DFT results

DFT (LDA) gives MgSnCS [R3m] a volume of 20.0 Å³/atom.

SevenNet-0 (machine-learned potential) predicts that L10 MnGa [P4/mmm] has a volume of 13.5 Å³/atom.

DFT (r2SCAN) predicts that AgIn [Pm] has a volume of 21.0 Å³/atom.

PET-OMAD-S (machine-learned potential) predicts that ordered Ga$_{0.4}$Al$_{0.6}$Sb [C2] has a volume of 28.9 Å³/atom.

DFT (PBEsol) predicts that LaAlH$_{6}$ [R$\bar{3}$m] has a volume of 9.3 Å³/atom.

DFT (PBE) predicts that SnSi$_{4}$CGe$_{4}$ [Imm2] has a volume of 20.6 Å³/atom.

SevenNet-l3i5 (machine-learned potential) gives rutile-type chromium dioxide a volume of 10.0 Å³/atom. In the lab, it shows a volume of 9.50 Å³/atom (diffraction).

DFT (PBE) predicts that GdErV2O8 [I-4m2] has a volume of 13.8 Å³/atom.

PET-OMat-S (machine-learned potential) predicts that LiIr3 [Imm2] has a volume of 13.9 Å³/atom. Measurements on LiIr3 (Imm2) find a volume of 13.57 Å³/atom (diffraction).

DFT (PBEsol) predicts that ordered In$_{0.5}$Ga$_{1.5}$O$_{3}$ [R3] has a volume of 10.4 Å³/atom.

PET-OMat-S (machine-learned potential) predicts that Ta$_{2}$NbC$_{3}$ [P$\bar{3}$m1] has a volume of 11.3 Å³/atom.

MACE-MPA-0+D3(BJ) (machine-learned potential) predicts that ordered Mg$_{0.5}$Zn$_{0.5}$O [R$\bar{3}$m] has a volume of 9.6 Å³/atom.

PET-OMat-S (machine-learned potential) predicts that 1T-NiTe2 [P-3m1] has a volume of 22.8 Å³/atom. As measured, it has a volume of 22.94 Å³/atom (diffraction).

PET-MAD-S 1.6 (machine-learned potential) gives gold a volume of 17.8 Å³/atom. When it is measured, the volume is 16.88 Å³/atom (293 K, diffraction).

DFT (PBE) predicts that ordered Sn$_{0.1}$Si$_{0.4}$Ge$_{0.5}$ [Cm] has a volume of 23.3 Å³/atom.

PET-OMat-S (machine-learned potential) gives SmPtSi$_{3}$ [I4mm] a volume of 17.8 Å³/atom.

SevenNet-l3i5 (machine-learned potential) gives RuNiGeSi [Pmn2$_{1}$] a volume of 13.7 Å³/atom.

rev-vdW-DF2 predicts that GeSb$_{2}$SeTe$_{3}$ [R3m] has a volume of 29.7 Å³/atom.

PET-OMat-S (machine-learned potential) gives Bi3Fe3S8 [R-3m] a volume of 23.1 Å³/atom.

PET-OMat-S (machine-learned potential) gives Sc2TiRu3 [P-3m1] a volume of 15.8 Å³/atom.

DFT (PBEsol) gives Mg$_{2}$HfGeO$_{6}$ [Cm] a volume of 10.9 Å³/atom.

DFT (PBEsol) predicts that SnSi2Ge3 [Imm2] has a volume of 23.4 Å³/atom.

PBE+D3(BJ) predicts that In$_{3}$GaSe$_{2}$S$_{2}$ [P3m1] has a volume of 26.5 Å³/atom.

DFT (PBEsol) gives delafossite PdCoO$_{2}$ a volume of 10.1 Å³/atom.